Calculated properties

SevenNet-l3i5 (machine-learned potential) run on Al3CuTa4 [P3m1] (remark: without LO-TO splitting) finished: maximum zone-center phonon frequency (no LO-TO splitting) = 371 1/cm
DFT (PBEsol) run on NdCsS2 [P63/mmc], -1.5% (0001) biaxial strain finished: unit cell dimension a = 4.097 angstrom, lattice constant c = 15.95 angstrom, crystal density = 4.887 g/cm3, average nearest-neighbor distance ⟨d_NN⟩ = 2.956 angstrom, shortest S–neighbor distance in the first coordination shell = 2.794 angstrom, maximum first-shell S–neighbour separation r_max = 2.794 angstrom; vs observed: unstrained NdCsS2 (P63/mmc): a = 4.205 Å
CAM-B3LYP run on SnO2 [Pbca], +1.5% biaxial (001) strain at constant perpendicular cell length (remark: doubtful: this method may have relaxed the cell to another structure than the given one; without LO-TO splitting) finished: maximum zone-center phonon frequency (no LO-TO splitting) = 728 1/cm; vs observed: unstrained SnO2 (rutile, P42/mnm): highest zone-centre phonon 777 cm⁻¹ (single crystal, B2g mode)
mBEEF run on Al3PtTa2 [P63/mmc] finished: mean atomic volume = 15.1 Å³ per atom
PET-OMat-S (machine-learned potential) run on IrPt5Ni3 [P31m] finished: softest optical mode frequency at q = 0 (negative if unstable) = 63.38 1/cm
r2SCAN meta-GGA run on Zr2CO [R-3m], +1% [0001] uniaxial strain finished: 300 K lattice-scattering resistivity in the basal plane = 13.19 μΩ cm, phonon-limited electrical resistivity ρ_c at room temperature = 45.33 μΩ cm, electron-phonon interaction constant lambda = 0.476, conduction-electron mean free path at room temperature = 7.481 nm
BLYP run on AgCoTe4 [P2/m], 1 GPa finished: mean atomic volume = 28.0 Å³ per atom
CHGNet 0.3.0 (machine-learned potential) run on Mg2VO3 [C2/m] (remark: doubtful) finished: K_0 = 80 GPa
DFT (PBEsol) run on Zn2Sn2AsBi3 [C2] finished: mean atomic volume = 31.5 Å³ per atom
HSE06 hybrid DFT run on InIrFeHf [F-43m] finished: VRH shear modulus G = 121.7 GPa, aggregate Young's modulus Y (VRH) = 303.1 GPa, elastic constant C11 = 323.1 GPa, elastic constant C12 = 136.3 GPa, elastic constant C44 = 145.2 GPa, Voigt-Reuss-Hill Poisson ratio ν_VRH = 0.245
DFT-LDA run on KSe8 [I4/mmm] finished: near-Fermi-level density of states (DOS, window half-width ≈ 0.2 eV) = 0.445 states/eV per atom
DFT (PBEsol) run on GaAlSc2N4 [C2/m] (remark: without LO-TO splitting) finished: maximum zone-center phonon frequency (no LO-TO splitting) = 661 1/cm
r2SCAN meta-GGA run on Al4PAs2Sb [P-4m2], on the lattice of Ga4PAs2Sb finished: average nearest-neighbor distance ⟨d_NN⟩ = 2.458 angstrom, Al-site bond length averaged over the 4 nearest neighbours = 2.483 angstrom
HSE06 hybrid DFT run on B4PAs2Sb [R3m], +1% (11-20) biaxial strain (remark: without LO-TO splitting) finished: maximum zone-center phonon frequency (no LO-TO splitting) = 782 1/cm
DFT (PBEsol) run on GaAl3P2N2 [I4/mmm] (remark: doubtful: the cell and its end members may not have kept one structure) finished: formation energy referenced to the P4/mmm phases of Ga2PN and Al2PN = -10.97 meV per atom
r²SCAN+D3(BJ)-ATM run on CsClF6 [R-3] finished: mean atomic volume = 16.9 Å³ per atom
OFR2 run on PdSi [P4/nmm] finished: near-Fermi-level density of states (DOS, window half-width ≈ 0.2 eV) = 0.231 states/eV per atom, avg. Fermi velocity v_F = 7.169 10⁵ m/s
PET-OMat-S (machine-learned potential) run on Ag2CuNi [C2/m] finished: ω_max(Γ) of the simulation cell = 236.3 1/cm, formation energy referenced to the R-3m phases of NiCu3 and NiAg3 = 92.06 meV per atom
DFT-LDA run on Sn2TiMg5 [C222] finished: near-Fermi-level density of states (DOS, window half-width ≈ 0.2 eV) = 0.653 states/eV per atom, spin polarization around the Fermi energy = -2.07 %, largest single-site spin moment (m_max) = 0.428 Bohr magnetons
r2SCAN meta-GGA run on In5AlN6 [P31m] finished: crystal density = 6.503 g/cm3, average nearest-neighbor distance ⟨d_NN⟩ = 2.044 angstrom, unit cell dimension a = 6.008 angstrom, lattice constant c = 5.596 angstrom, Al-site bond length averaged over the 4 nearest neighbours = 1.910 angstrom
AM05 run on Pb4S2SeTe [I-4m2], 1.5 GPa (remark: doubtful: the gap is so narrow that the bands may be crossed or inverted) finished: computed E_g^dir = 0.069 eV
r2SCAN meta-GGA run on Zn3Be3S5Se [P3m1], -1% (0001) biaxial strain finished: E(ε) − E(0) = 1.928 meV per atom, mean in-plane stress (negative in compression) = -1.797 GPa
DFT (PBEsol) run on CdLiCsO2 [C2/m] finished: CBM effective mass = 0.33 m_e
GW (G0W0@LDA) run on CuBC4N4 [P-43m], -3% [001] uniaxial strain finished: computed band gap = 5.18 eV